* NbVO4 in Pbcn: HSE06 hybrid DFT formation energy -2.76 eV/atom
* Ra4OF6 in P4_2/nmc: r2SCAN meta-GGA shear modulus 18 GPa, Young's modulus 47 GPa
* Mg2La in P6_3/mmc, H_i: r2SCAN meta-GGA (remark: in a cell of 12 atoms) binding energy of one added H atom 0.56 eV, volume that one added H atom takes up 3.2 Å³
* Fe7V2 in P-3m1: r2SCAN meta-GGA bulk modulus 164 GPa
* ThCoSi3 in I4mm: r2SCAN meta-GGA bulk modulus 140 GPa
* GaPd12Mn3 in P4mm: r2SCAN meta-GGA formation energy -0.39 eV/atom
* TcAlGe in I4mm: r2SCAN meta-GGA density 7.75 g/cm³, energy above competing phases -91 meV/atom, cohesive energy 5.04 eV/atom
* Sc5MgAl4 in P4/mmm: r2SCAN meta-GGA computed band gap 0.00 eV
* PdGe2 in Pnnm: r2SCAN meta-GGA shear modulus 47 GPa, Young's modulus 125 GPa
* Zr23HfN12 in Pmm2: r2SCAN meta-GGA formation energy -1.38 eV/atom
* Ir2Ba4O9 in P321: r2SCAN meta-GGA density 7.15 g/cm³, energy above competing phases 0 meV/atom, cohesive energy 5.30 eV/atom
* AgZn2AlTe4 in I-42m: r2SCAN meta-GGA formation energy -0.50 eV/atom
* Ti2Be3Zn in P63/mmc, (11-22) surface: r2SCAN meta-GGA work function 4.18 eV
* Ga4Sb3As in P-43m: r²SCAN+rVV10 formation energy -0.24 eV/atom
* GaCo8 in I4/mmm, F_i: r2SCAN meta-GGA binding energy of one added F atom -0.73 eV, volume that one added F atom takes up 14.2 Å³, change of the cell's net moment with one F atom added 0.82 μB
* U2O2Se in P-3m1: r2SCAN meta-GGA shear modulus 65 GPa, Young's modulus 161 GPa
* Sn3Se4 in R-3m: r²SCAN+rVV10 shear modulus 14 GPa, Young's modulus 37 GPa
* Ga2Co3 in R-3m: r2SCAN meta-GGA largest atomic moment 1.47 μB, magnetisation 0.00 T, size of the spin polarisation at Fermi level 0.00 %, lead of parallel spins over the best other order -14 meV per magnetic atom
* AgLaSi2 in Cmcm: DFT (PBEsol) formation energy -0.62 eV/atom
* BiSc(BO3)2 in R-3: r2SCAN meta-GGA net magnetic moment 0.00 μB/atom
* hexagonal close-packed Zn: r2SCAN meta-GGA volume 14.6 Å³/atom; vs experiment: volume = 15.21 Å³/atom (diffraction)
* ZnYPO in P4/nmm: HSE06 hybrid DFT computed band gap 2.04 eV
* NaAg3O2 in Ibam: r2SCAN meta-GGA net magnetic moment 0.00 μB/atom
* InRu3V2 in P4/mmm: r2SCAN meta-GGA (remark: the magnetic order is undecided) largest atomic moment 0.42 μB, magnetisation 0.10 T, size of the spin polarisation at Fermi level 51 %, lead of parallel spins over the best other order 1 meV per magnetic atom